Computed values

According to r²SCAN+D3(BJ), Li8TeS3 (Pm-3m) has a mean electron mass of 0.39 m_e.

At the LDA level, B2 N1 P1 (#156) (-1.5% isotropic strain within the (0001) plane) shows a calculated band gap of 0.0 eV.

Experiment gives unstrained Pd (Fm-3m) a volume of 14.71 Å³/atom (diffraction). At the GGA-PBEsol level, Pd (Fm-3m) (+2.4% uniaxial strain along [001]) shows a volume of 15 Å³/atom.

According to PET-OMAD-S (machine-learned potential), Heusler ZrCu2Al (#225) has a bulk modulus of 127 GPa.